DFT results

Ga4Al3P3Sb4 (R3m) by r²SCAN → cell parameter a 4.146 Å, length of lattice vector c 71.23 Å, D<sub>calc</sub> 4.416 g/cm^3, average distance from each atom to its closest neighbor 2.474 Å, shortest Al–neighbor distance in the first coordination shell 2.366 Å, longest Al–neighbour distance in the first coordination sphere 2.671 Å
trigonal SnInPdMg (P3m1) by r²SCAN → cell parameter a 4.410 Å, length of lattice vector c 5.450 Å, D<sub>calc</sub> 6.591 g/cm^3, average distance from each atom to its closest neighbor 2.701 Å
tetragonal TlAgI<sub>2</sub> (I4/mcm) by HSE06 → cell parameter a 8.486 Å, length of lattice vector c 7.818 Å, D<sub>calc</sub> 6.678 g/cm^3, average distance from each atom to its closest neighbor 3.090 Å, shortest Tl–neighbor distance in the first coordination shell 3.685 Å, longest Tl–neighbour distance in the first coordination sphere 4.243 Å [measured: a = 8.34, c = 7.66 Å (tetragonal, powder)]
orthorhombic Pt<sub>5</sub>Mg (Cmmm) by r²SCAN → cell parameter a 3.938 Å, unit-cell edge length b 11.89 Å, length of lattice vector c 3.893 Å, D<sub>calc</sub> 18.21 g/cm^3, average distance from each atom to its closest neighbor 2.745 Å, shortest Pt–neighbor distance in the first coordination shell 2.732 Å
beta-copper(I) tetraiodomercurate(II) by HSE06 → cell parameter a 6.174 Å, length of lattice vector c 12.62 Å, D<sub>calc</sub> 5.768 g/cm^3, average distance from each atom to its closest neighbor 2.671 Å, shortest I–neighbor distance in the first coordination shell 2.645 Å, longest I–neighbour distance in the first coordination sphere 2.832 Å [measured: a = 6.08, c = 12.218 Å (β), density 6.116 g/cm³ (tetragonal (red))]
monoclinic Nb<sub>3</sub>Ta<sub>3</sub>As<sub>3</sub>Sb<sub>2</sub>P (C2), under an applied pressure of 6 GPa by r²SCAN → cell parameter a 4.948 Å, unit-cell edge length b 11.70 Å, length of lattice vector c 7.780 Å, D<sub>calc</sub> 10.25 g/cm^3, average distance from each atom to its closest neighbor 2.585 Å, shortest Nb–neighbor distance in the first coordination shell 2.571 Å
rhombohedral ordered Zr<sub>0.25</sub>Ti<sub>0.75</sub>S<sub>2</sub> (R-3m), under an applied pressure of 1.5 GPa by r²SCAN → cell parameter a 6.903 Å, length of lattice vector c 17.60 Å, D<sub>calc</sub> 3.369 g/cm^3, average distance from each atom to its closest neighbor 2.436 Å, shortest Zr–neighbor distance in the first coordination shell 2.538 Å, longest Zr–neighbour distance in the first coordination sphere 2.538 Å
hexagonal YFrO<sub>2</sub> (P6<sub>3</sub>/mmc) by r²SCAN → cell parameter a 3.576 Å, length of lattice vector c 13.90 Å, D<sub>calc</sub> 7.418 g/cm^3, average distance from each atom to its closest neighbor 2.543 Å
orthorhombic NbW<sub>2</sub> (Cmcm), +2.4% isotropic strain within the (100) plane by r²SCAN → cell parameter a 3.148 Å, unit-cell edge length b 13.97 Å, length of lattice vector c 4.643 Å, D<sub>calc</sub> 14.98 g/cm^3, average distance from each atom to its closest neighbor 2.760 Å, shortest Nb–neighbor distance in the first coordination shell 2.805 Å
tetragonal AlGa<sub>2</sub>ZnBa (I-4m2), uniaxial strain ∥ [001]: +1% by r²SCAN → cell parameter a 4.438 Å, length of lattice vector c 11.26 Å, D<sub>calc</sub> 5.528 g/cm^3, average distance from each atom to its closest neighbor 2.811 Å, shortest Al–neighbor distance in the first coordination shell 2.660 Å, longest Al–neighbour distance in the first coordination sphere 2.660 Å
rhombohedral ordered CdS<sub>0.8</sub>Se<sub>0.2</sub> (R3m) by HSE06 → cell parameter a 4.196 Å, length of lattice vector c 51.46 Å, D<sub>calc</sub> 4.883 g/cm^3, average distance from each atom to its closest neighbor 2.557 Å, shortest S–neighbor distance in the first coordination shell 2.544 Å, longest S–neighbour distance in the first coordination sphere 2.559 Å
GaIn4P2As3 (Imm2), +1% biaxial strain in the (001) plane by r²SCAN → cell parameter a 4.231 Å, unit-cell edge length b 4.241 Å, length of lattice vector c 29.46 Å, D<sub>calc</sub> 5.126 g/cm^3, average distance from each atom to its closest neighbor 2.558 Å, shortest Ga–neighbor distance in the first coordination shell 2.454 Å
tetragonal Ru<sub>2</sub>LaGeP (I4mm), +1% isotropic strain within the (001) plane by r²SCAN → cell parameter a 4.220 Å, length of lattice vector c 10.17 Å, D<sub>calc</sub> 8.159 g/cm^3, average distance from each atom to its closest neighbor 2.542 Å, shortest Ge–neighbor distance in the first coordination shell 2.461 Å, longest Ge–neighbour distance in the first coordination sphere 2.803 Å
cubic PdZrBa<sub>2</sub>O<sub>6</sub> (Fm-3m) by r²SCAN → cell parameter a 8.191 Å, D<sub>calc</sub> 6.869 g/cm^3, average distance from each atom to its closest neighbor 2.197 Å, average nearest-neighbor distance around Ba (CN = 12) 2.896 Å
monoclinic Sr<sub>2</sub>Sb<sub>2</sub>O<sub>2</sub>S<sub>3</sub> (C2/m), -1.2% isotropic strain within the (001) plane by r²SCAN → cell parameter a 12.85 Å, unit-cell edge length b 3.858 Å, length of lattice vector c 9.469 Å, D<sub>calc</sub> 4.665 g/cm^3, average distance from each atom to its closest neighbor 2.318 Å, shortest S–neighbor distance in the first coordination shell 2.692 Å
monoclinic SnZrTiS<sub>6</sub> (Cm), +1.6% isotropic strain within the (001) plane by r²SCAN+D3(BJ) → cell parameter a 13.40 Å, unit-cell edge length b 3.639 Å, length of lattice vector c 8.583 Å, D<sub>calc</sub> 3.710 g/cm^3, average distance from each atom to its closest neighbor 2.478 Å, shortest Sn–neighbor distance in the first coordination shell 2.541 Å
rhombohedral ordered InSe<sub>0.5</sub>S<sub>0.5</sub> (R3m) by PBEsol → cell parameter a 3.885 Å, length of lattice vector c 22.18 Å, D<sub>calc</sub> 5.852 g/cm^3, average distance from each atom to its closest neighbor 2.789 Å
monoclinic V<sub>5</sub>Nb (C2/m) by r²SCAN → cell parameter a 7.443 Å, unit-cell edge length b 4.296 Å, length of lattice vector c 5.281 Å, D<sub>calc</sub> 6.836 g/cm^3, average distance from each atom to its closest neighbor 2.559 Å, average nearest-neighbor distance around Nb (CN = 8) 2.646 Å
tetragonal NiIr<sub>5</sub> (P4/mmm), -2% isotropic strain within the (110) plane by r²SCAN → cell parameter a 2.705 Å, length of lattice vector c 10.90 Å, D<sub>calc</sub> 21.24 g/cm^3, average distance from each atom to its closest neighbor 2.588 Å, shortest Ni–neighbor distance in the first coordination shell 2.518 Å, longest Ni–neighbour distance in the first coordination sphere 2.705 Å
Au3AgCu2 (P4/mmm) by r²SCAN → cell parameter a 2.846 Å, length of lattice vector c 11.46 Å, D<sub>calc</sub> 14.78 g/cm^3, average distance from each atom to its closest neighbor 2.717 Å
tetragonal Ag<sub>3</sub>LiY<sub>2</sub>Ba<sub>2</sub> (I4mm), uniaxial strain ∥ [001]: -1.5% by r²SCAN → cell parameter a 5.442 Å, length of lattice vector c 15.55 Å, D<sub>calc</sub> 5.646 g/cm^3, average distance from each atom to its closest neighbor 3.170 Å, shortest Ag–neighbor distance in the first coordination shell 3.037 Å, longest Ag–neighbour distance in the first coordination sphere 3.851 Å
monoclinic Sn<sub>2</sub>Si<sub>3</sub>C<sub>3</sub> (Pm), +1% isotropic strain within the (100) plane by r²SCAN → cell parameter a 4.995 Å, unit-cell edge length b 3.172 Å, length of lattice vector c 7.758 Å, D<sub>calc</sub> 4.849 g/cm^3, average distance from each atom to its closest neighbor 1.972 Å, shortest Sn–neighbor distance in the first coordination shell 2.349 Å
hexagonal ordered Cs<sub>0.5</sub>Rb<sub>0.5</sub>Br (P-6m2) by r²SCAN → cell parameter a 4.875 Å, length of lattice vector c 8.718 Å, D<sub>calc</sub> 3.500 g/cm^3, average distance from each atom to its closest neighbor 3.530 Å, average nearest-neighbor distance around Br (CN = 6) 3.561 Å
HfZrRu2Sb2 (P-4m2) by r²SCAN → cell parameter a 4.453 Å, length of lattice vector c 6.303 Å, D<sub>calc</sub> 9.506 g/cm^3, average distance from each atom to its closest neighbor 2.725 Å
Mg2STe (P3m1), at 4 GPa by r²SCAN → cell parameter a 4.183 Å, length of lattice vector c 6.789 Å, D<sub>calc</sub> 3.362 g/cm^3, average distance from each atom to its closest neighbor 2.480 Å, shortest S–neighbor distance in the first coordination shell 2.392 Å, longest S–neighbour distance in the first coordination sphere 2.476 Å
orthorhombic SBr (Aea2), under an applied pressure of 6 GPa by HSE06+D3 → cell parameter a 13.19 Å, unit-cell edge length b 5.851 Å, length of lattice vector c 4.655 Å, D<sub>calc</sub> 4.139 g/cm^3, average distance from each atom to its closest neighbor 2.079 Å, shortest Br–neighbor distance in the first coordination shell 2.231 Å [measured: SBr (Aea2): a = 13.49, b = 6.788, c = 5.245 Å (diffraction, on the paper's own axes)]
tetragonal BeMgGe<sub>2</sub>P<sub>4</sub> (I-4), -1.2% isotropic strain within the (001) plane by r²SCAN → cell parameter a 5.362 Å, length of lattice vector c 10.83 Å, D<sub>calc</sub> 3.226 g/cm^3, average distance from each atom to its closest neighbor 2.268 Å, shortest Ge–neighbor distance in the first coordination shell 2.323 Å, longest Ge–neighbour distance in the first coordination sphere 2.345 Å
B2 PdMn (Pm-3m) by r²SCAN (remark: not the ground state) → cell parameter a 3.111 Å, D<sub>calc</sub> 8.901 g/cm^3, average distance from each atom to its closest neighbor 2.694 Å, shortest Mn–neighbor distance in the first coordination shell 2.694 Å, longest Mn–neighbour distance in the first coordination sphere 2.694 Å [measured: a = 3.16 Å (β, CsCl type, approximate)]
SrCaZnAs2 (Cmc21), +1.6% biaxial strain in the (100) plane by HSE06 → cell parameter a 4.250 Å, unit-cell edge length b 16.93 Å, length of lattice vector c 7.201 Å, D<sub>calc</sub> 4.395 g/cm^3, average distance from each atom to its closest neighbor 2.768 Å, shortest As–neighbor distance in the first coordination shell 2.539 Å
rhombohedral In<sub>2</sub>YRbCl<sub>6</sub> (R3) by PBEsol → cell parameter a 7.724 Å, length of lattice vector c 19.43 Å, D<sub>calc</sub> 3.060 g/cm^3, average distance from each atom to its closest neighbor 2.772 Å
orthorhombic Ta<sub>4</sub>Ti<sub>2</sub>ZrHfGe<sub>4</sub> (Amm2), under an applied pressure of 8 GPa by r²SCAN → cell parameter a 5.331 Å, unit-cell edge length b 5.331 Å, length of lattice vector c 14.34 Å, D<sub>calc</sub> 11.24 g/cm^3, average distance from each atom to its closest neighbor 2.660 Å, shortest Ge–neighbor distance in the first coordination shell 2.642 Å
orthorhombic SnAl<sub>3</sub>Ta<sub>2</sub> (Fmmm) by r²SCAN → cell parameter a 5.635 Å, unit-cell edge length b 9.511 Å, length of lattice vector c 9.720 Å, D<sub>calc</sub> 7.160 g/cm^3, average distance from each atom to its closest neighbor 2.779 Å